First-principles data

| Crystal | Symmetry | Case | Method | Remark | Result | measured |
|---|---|---|---|---|---|---|
| BiPTa2O4S4 | Cm | sheet, 1 layer | PBE+D3(BJ) | doubtful | ionization potential (IP) 6.3 eV | - |
| monoclinic Al12As9Sb2P | Pm | - | GFN1-xTB (tight binding) | - | atomic volume 22 Å³ per atom | - |
| monoclinic Bi4Se2S3Te | Cm | - | PBE+D3 | - | formation energy from the elements -0.4 eV per atom | - |
| rhombohedral PbSnSTe | R3m | neutral antisite tellurium on the tin sublattice, vs. pure elements, 28 atoms/cell | PET-OMAD-S (machine-learned potential) | - | formation energy E_f 1.5 eV | - |
| monoclinic Sb2SeTe2 | Pm | (010) surface plane, 6.3 Å thick | PET-OMat-S (machine-learned potential) | - | surface energy per unit area 0.3 J m⁻² | - |
| monoclinic HfPtSe3Te | Pm | sheet, 1-layer-thick film | r²SCAN+D3(BJ) | - | energy of cleavage 0.4 J m⁻² | - |
| orthorhombic MoGeSi | Pmn21 | - | LDA | - | formation energy from the elements -0.4 eV per atom | - |
| α-quartz SiO2 | P3221 | (0001) surface, 5.4 Å film | PBEsol+D3 | - | CBM depth below vacuum 4.7 eV | SiO2 (amorphous): electron affinity 0.9 eV (298 K) |
| orthorhombic InGa2P3 | Imm2 | - | MACE-MPA-0 (machine-learned potential) | - | atomic volume 23 Å³ per atom | - |
| orthorhombic LaYAl2O6 | Imm2 | - | PBEsol | - | lattice parameter a 5.289 Å; lattice constant b 7.472 Å; lattice parameter c 5.315 Å | - |
| rhombohedral Al4As3Sb | R3m | - | PET-MAD-S 1.6+D3(BJ) (machine-learned potential) | - | formation energy from the elements -0.5 eV per atom | - |
| tetragonal Re3MoO12 | P4/mmm | neutral oxygen vacancy defect (site 4 of 4), vs. pure elements, 32 atoms/cell | LDA | doubtful: it includes the strain energy of another functional's geometry | formation energy E_f 4.2 eV | - |
| orthorhombic TaNb3AsP3 | Pmm2 | sulfur at the phosphorus position (next to 6 Nb), S doping level: 16.7% | PBE | doubtful: the average over energy may be far from the value at the Fermi level itself, and can even change the other way | N(E) within ~0.4 eV of EF 0.292 states/eV per atom | - |
| monoclinic ZrMoTe4 | P21/m | neutral tellurium vacancy defect (site 4 of 4), 24-atom supercell | rVV10 | - | N(E) within ~0.4 eV of EF 0.506 states/eV per atom | - |
| trigonal NiPd | P-3m1 | (10-10) surface plane, 4.7 Å thick | PBE | - | N(E) within ~0.2 eV of EF 1.868 states/eV per atom; spin polarization ratio near the Fermi energy -72.03 %; maximum local spin moment 0.845 μB | - |
| BiSb3S3Te3 | - | tin at the antimony position (site 2 of 3) in a sheet, on 1 of 6 sublattice sites | PBEsol | doubtful | vacuum work function 5.0 eV | - |
| triclinic Ta2NbWO8 | P-1 | - | MACE-MPA-0 (machine-learned potential) | doubtful: it relaxed to a cell whose proportions differ from the given one's by over 8% | bulk modulus 190 GPa | - |
| AgInS2 | R-3m | - | PBE | - | atomic volume 20 Å³ per atom | volume 19.76 Å³/atom (diffraction) |
| trigonal MgCd3Zn4O8 | P3m1 | - | MACE-MPA-0 (machine-learned potential) | - | formation energy from the elements -1.5 eV per atom | - |
| orthorhombic CaAg | Cmcm | - | PBE | - | N(E) within ~0.4 eV of EF 0.532 states/eV per atom | - |
| monoclinic RuVO4 | P21/c | (010) surface plane, 4.8 Å thick | PBEsol | - | vacuum work function 5.6 eV | - |
| D019 WIr3 | P63/mmc | (0001) surface, 11.0 Å film | MACE-MPA-0 (machine-learned potential) | - | surface energy per unit area 2.5 J m⁻² | - |
| hexagonal boron nitride | P-6m2 | sheet, number of layers: 3 | LDA | - | theoretical Eg^dir 4.378 eV | BN (hexagonal (layered), P63/mmc): smallest direct gap 6.42 eV (film, 300 K, photocurrent excitation spectroscopy) |
| trigonal Ag3Au | P-3m1 | - | LDA | - | theoretical band gap Eg 0.0 eV | - |
| tetragonal CaGeN2 | I-42d | (110) surface plane, 3.8 Å thick | PBEsol+D3(BJ) | - | CBM depth below vacuum 2.7 eV | - |
| D022 NbAl3 | I4/mmm | Hf substituting for Nb, 1 in 9 | LDA | - | N(E) within ~0.4 eV of EF 0.191 states/eV per atom | - |
| tetragonal ScGa2AlN4 | P-42m | yttrium at the scandium position, on 1 of 4 sublattice sites | WC | doubtful: it includes the strain energy of another functional's geometry | ΔE_sub 1.1 eV | - |
| In3AlGa2Se6 | - | sheet | SevenNet-0 (machine-learned potential) | doubtful: the cell and its end members may not have kept one structure | ΔE_mix vs. isostructural 2D InGaSe2 and 2D InAlSe2 -2.492 meV per atom | - |
| orthorhombic CoAuGe2 | Pmn21 | (100) surface plane, 7.3 Å thick | PBE | - | vacuum work function 4.5 eV | - |
| monoclinic Cd3HgSeS3 | Pm | - | Stillinger-Weber (force field) | - | atomic volume 26 Å³ per atom | - |
| rhombohedral GeBi2Te4 | R-3m | - | rVV10 | - | lattice parameter a 4.434 Å; lattice parameter c 41.83 Å; mass per unit volume 7.002 g/cc; average nearest-neighbor distance 3.092 Å; mean interlayer d-spacing 13.94 Å | a = 4.322 Å (trigonal), density 7.512 g/cm³ (trigonal, calculated from X-ray cell) |
| elemental silicon | - | (001) surface plane, 13.6 Å thick hydrogen-passivated film | HSE06 | - | CBM depth below vacuum 3.7 eV | - |